Computed values

Task: estimate the HLE17 result for a (100)-oriented surface of BaIn<sub>2</sub>Te<sub>4</sub> (space group I422) (16.9 Å thick film).
Answer: conduction band minimum below the vacuum level 5.2 eV

Task: estimate the HSE12 result for HfS2 (space group R-3m).
Answer: m<sub>e</sub>* 0.53 m0

Task: estimate the r²SCAN result for a (10-10)-oriented surface of Rb<sub>2</sub>AuCl (space group R-3m) (6.8 Å thick film).
Answer: γ<sub>surf</sub> 0.3 J m-2

Task: estimate the MACE-MPA-0 (machine-learned potential) result for a mercury substitutional on cadmium (Hg<sub>Cd</sub>) in cubic perovskite cesium cadmium fluoride (space group Pm-3m) (1 in every 7 substituted).
Answer: substitution energy E<sub>sub</sub> 2.3 eV

Task: estimate the HSE06+D3 result for a strontium substitutional on indium (Sr<sub>In</sub>) (site 2 of 2) in ε-indium monoselenide (1 in every 16 substituted).
Answer: computed max. energy gap near E<sub>F</sub> 0.763 eV, computed ε(lowest unoccupied) − ε(highest occupied) 0.763 eV, net spin magnetisation per cell 1 μ_B and maximum local spin moment 0.201 μ_B
In experiments on undoped InSe (P-6m2), the band gap is 1.31 eV (4 K, near-band-edge photoluminescence peak).

Task: estimate the HSE result for a neutral germanium monovacancy (V<sub>Ge</sub>) (site 5 of 5) in Ge<sub>13</sub>Si (space group R3) (supercell of 42 atoms).
Answer: computed ε(lowest unoccupied) − ε(highest occupied) 0.000 eV

Q: What does r²SCAN give for Ti2NbRu6Al3 (space group P-3m1)?
A: The a is 4.304 Å and the c is 10.54 Å.

Task: estimate the vdW-DF-cx result for a neutral antimony monovacancy (V<sub>Sb</sub>) (9-fold site) in K<sub>2</sub>NaInSb<sub>2</sub> (space group Cmce) (pure-element reservoirs, 24-atom supercell) (remark: doubtful: it includes the strain energy of another functional's geometry).
Answer: ΔE<sub>f</sub> 2.0 eV

Task: estimate the r²SCAN result for the (001) surface of eta-AuSn4 (space group Ccce) (6.5 Å film) (remark: doubtful).
Answer: mean density of states in a window of roughly ±0.2 eV centred on E<sub>F</sub> 0.530 states/eV per atom

Task: estimate the GGA-PBEsol result for a (010)-oriented surface of InSb<sub>3</sub>Se<sub>6</sub> (space group P2<sub>1</sub>/m) (6.1 Å thick film).
Answer: valence band maximum below the vacuum level 4.7 eV

Task: estimate the SevenNet-0 (machine-learned potential) result for the (110) surface of NaAuC2 (space group P4/mmm) (10.5 Å film).
Answer: γ<sub>surf</sub> 0.1 J m-2

Task: estimate the DFT-LDA result for a bromine substitutional on boron (Br<sub>B</sub>) in V<sub>3</sub>B<sub>2</sub> (space group P4/mbm) (1 in every 12 substituted).
Answer: mean density of states in a window of roughly ±0.4 eV centred on E<sub>F</sub> 0.419 states/eV per atom

Task: estimate the GGA-PBEsol result for Hg<sub>3</sub>Te<sub>2</sub>S (space group C2).
Answer: ΔE<sub>f</sub> -0.1 eV atom⁻¹

Q: What does r²SCAN give for LiBa<sub>4</sub>B<sub>3</sub>N<sub>6</sub> (space group Im-3m)?
A: The cell volume per atom is 17 A^3/atom.

Q: What does DFT-LDA give for a (001)-oriented surface of SnF<sub>3</sub> (space group Fm-3m) (4.3 Å thick film)?
A: The computed E<sub>g</sub>^dir is 3.560 eV.

Q: What does r²SCAN+SOC give for neutral tantalum on the iridium site (Ta<sub>Ir</sub>) in Hf<sub>2</sub>TaIr (space group P4/mmm) (supercell of 32 atoms)?
A: The mean density of states in a window of roughly ±0.4 eV centred on E<sub>F</sub> is 0.878 states/eV per atom.

Task: estimate the PET-OMat-S (machine-learned potential) result for a neutral antimony monovacancy (V<sub>Sb</sub>) in NiSb<sub>2</sub> (nickel diantimonide) (space group Pa-3) (24-atom supercell, Ni-rich conditions).
Answer: ΔE<sub>f</sub> 1.6 eV

Q: What does GGA-PBEsol give for Sc substituting for Ti (11-fold site) in TiMnGe (space group Ima2) (1 in 12)?
A: The a is 7.197 Å, the unit-cell parameter b is 10.91 Å, the c is 6.361 Å, the mean distance between the dopant and its 11 nearest neighbours is 2.746 Å and the lattice volume change on a per-atom basis is 1.234 %.

Q: What does PET-MAD-S 1.6 (machine-learned potential) give for In<sub>3</sub>Al<sub>3</sub>Se<sub>2</sub>Te<sub>4</sub> (space group Cm) (remark: doubtful: it includes the strain energy of another functional's geometry)?
A: The ΔE<sub>f</sub> is -0.5 eV atom⁻¹.

Q: What does DD-RSH-CAM give for ordered Cd<sub>0.25</sub>Zn<sub>0.75</sub>Se (space group Pmm2)?
A: The computed max. energy gap near E<sub>F</sub> is 2.540 eV and the computed ε(lowest unoccupied) − ε(highest occupied) is 2.540 eV.
In experiments on Cd0.25Zn0.75Se (alloy, F-43m), the band gap is 2.46 eV (film, 15 K, photoluminescence).

Q: What does DFT-LDA give for a (100)-oriented surface of Nb<sub>6</sub>MoRu (space group I4/mmm) (11.3 Å thick film) (remark: doubtful: it includes the strain energy of another functional's geometry)?
A: The γ<sub>surf</sub> is 2.9 J m-2.

Q: What does GGA-PBEsol give for a bromine substitutional on chlorine (Br<sub>Cl</sub>) (site 1 of 2) in RbICl<sub>6</sub> (space group C2/m) (1 in every 24 substituted) (remark: doubtful: the cells may differ in a second way, such as a distortion that only some of them made, so their differences needn't come from the stated change)?
A: The a is 9.814 Å, the unit-cell parameter b is 8.242 Å, the c is 8.021 Å and the lattice volume change on a per-atom basis is 3.182 %.

Task: estimate the PBEsol+DMFT result for RuNiPt<sub>4</sub> (space group Amm2).
Answer: largest persistent d-electron local moment in the paramagnet 0.456 μ_B, largest instantaneous d-shell magnetic moment 1.669 μ_B and quasi-particle mass in units of the bare band mass 1.412

Q: What does GGA-PBEsol give for Ca substituting for Gd in GdPd2In (space group Fm-3m) (1 in 8)?
A: The a is 6.725 Å, the mean distance between the dopant and its 8 nearest neighbours is 2.946 Å and the lattice volume change on a per-atom basis is -0.201 %.

Task: estimate the WC result for a (101)-oriented surface of scheelite-type calcium tungstate (4.7 Å thick film).
Answer: valence band maximum below the vacuum level 7.2 eV

Task: estimate the r²SCAN result for Ni2Au3CuSn6 (space group P-31m).
Answer: ΔE<sub>f</sub> -0.2 eV atom⁻¹

Task: estimate the HSE result for a chlorine substitutional on bromine (Cl<sub>Br</sub>) in CsBrF<sub>6</sub> (cesium hexafluorobromate) (space group R-3m) (1 in every 4 substituted).
Answer: computed max. energy gap near E<sub>F</sub> 4.600 eV and computed ε(lowest unoccupied) − ε(highest occupied) 4.600 eV

Task: estimate the r²SCAN result for Sr<sub>2</sub>UCoO<sub>6</sub> (space group Fm-3m).
Answer: maximum local spin moment 2.540 μ_B

Q: What does r²SCAN-L give for Ca<sub>3</sub>Mg<sub>4</sub> (space group P6<sub>3</sub>/m)?
A: The computed E<sub>g</sub> is 0.0 eV.

Q: What does PET-OMat-S+D3(BJ) (machine-learned potential) give for LaAuAsH (space group P3m1)?
A: The G<sub>H</sub> is 43.09 GPa, the Hill-averaged Young's modulus is 110.8 GPa, the elastic constant C<sub>11</sub> is 174.8 GPa, the elastic constant C<sub>12</sub> is 70.83 GPa, the elastic constant C<sub>13</sub> is 58.07 GPa and the elastic constant C<sub>33</sub> is 94.81 GPa.

Q: What does GGA-PBEsol give for an iron substitutional on tin (Fe<sub>Sn</sub>) in cubic niobium-tin (1 in every 8 substituted)?
A: The a is 5.230 Å, the mean distance between the dopant and its 12 nearest neighbours is 2.834 Å and the lattice volume change on a per-atom basis is -1.633 %.

Q: What does DFT-LDA give for C substituting for N (site 3 of 4) in In6N4PAs (space group P3m1) (1 in 12) (remark: doubtful: it includes the strain energy of another functional's geometry)?
A: The substitution energy E<sub>sub</sub> is 2.8 eV.